DFT results

Task: estimate the PBE+U result for RbMnPbF7 (space group Cmcm, orthorhombic).
Answer: volume 16 A^3/atom

In experiments on C (R-3m), the volume is 8.74 Å³/atom (diffraction).
Q: What does rev-vdW-DF2 give for rhombohedral graphite (carbon)?
A: The volume is 9 A^3/atom.

Task: estimate the SevenNet-0 (machine-learned potential) result for Co2NiGe6 (space group P-3m1, trigonal).
Answer: volume 15 A^3/atom

Q: What does r2SCAN give for Hg5Se2Te3 (space group R3m, rhombohedral) (+2% biaxial strain in the (001) plane)?
A: The volume is 34 A^3/atom.

Q: What does PBE give for MgZnO2 (space group P3m1, trigonal) (-1.5% uniaxial strain along [11-20])?
A: The volume is 12 A^3/atom.

Q: What does PET-OMat-S (machine-learned potential) give for PtGe3SeSTe2 (space group Pm)?
A: The volume is 23 A^3/atom.

Task: estimate the PBEsol result for BiAlPAs (space group Pmm2, orthorhombic) (at 0.5 GPa).
Answer: volume 27 A^3/atom

Q: What does PBEsol give for Sc2InGaO6 (space group R3, rhombohedral) (-3% uniaxial strain along [0001])?
A: The volume is 11 A^3/atom.

Q: What does PBEsol give for Au3In2Ag (space group C2/m, monoclinic) (at 6 GPa) (remark: doubtful: two programs disagree under PBEsol)?
A: The volume is 18 A^3/atom.

Task: estimate the PBE result for Ba2PbSn3O9 (space group P4/mmm, tetragonal) (+3% uniaxial strain along [100]).
Answer: volume 15 A^3/atom

Experimentally, ZnTe (F-43m) has a volume of 28.08 Å³/atom (diffraction).
Q: What does PBE give for zinc-blende ZnTe?
A: The volume is 30 A^3/atom.

Q: What does SevenNet-l3i5 (machine-learned potential) give for Ga6AlN7 (space group C2/m, monoclinic) (-0.5% biaxial strain in the (100) plane)?
A: The volume is 10 A^3/atom.

Task: estimate the LDA result for PdPtSi2 (space group P2_1/m, monoclinic).
Answer: volume 15 A^3/atom

Q: What does PBE give for Au2CuSn3 (space group C2/m, monoclinic) (-2% uniaxial strain along [010])?
A: The volume is 22 A^3/atom.

Task: estimate the PBE result for LiPt2Sn (space group P63/mmc) (-0.75% biaxial strain in the (0001) plane).
Answer: volume 18 A^3/atom

Q: What does SevenNet-0 (machine-learned potential) give for MgY2Ge2 (space group P4/mbm) (-1.5% biaxial strain in the (100) plane)?
A: The volume is 22 A^3/atom.

Q: What does SevenNet-l3i5 (machine-learned potential) give for PbSi5Ge6 (space group P3m1) (+1% uniaxial strain along [0001])?
A: The volume is 24 A^3/atom.

Q: What does PBE give for RuFe3Si4 (space group R3, rhombohedral) (-0.5% biaxial strain in the (0001) plane)?
A: The volume is 12 A^3/atom.

Task: estimate the r2SCAN result for Mo2CrN3 (space group Cmc2_1, orthorhombic).
Answer: volume 9 A^3/atom

Q: What does GFN1-xTB (tight binding) give for Ga3AlAs4 (space group Cm, monoclinic) (-1.5% biaxial strain in the (010) plane)?
A: The volume is 23 A^3/atom.

Q: What does rSCAN give for SrIn2Se4 (space group Cccm)?
A: The volume is 30 A^3/atom.

Task: estimate the MACE-MPA-0 (machine-learned potential) result for RbBiTe2 (space group P63/mmc).
Answer: volume 40 A^3/atom

Q: What does PBEsol give for PdNi3In2 (space group P-6m2, hexagonal)?
A: The volume is 16 A^3/atom.

Q: What does PBEsol give for SnGe6Pb (space group P3m1, trigonal)?
A: The volume is 26 A^3/atom.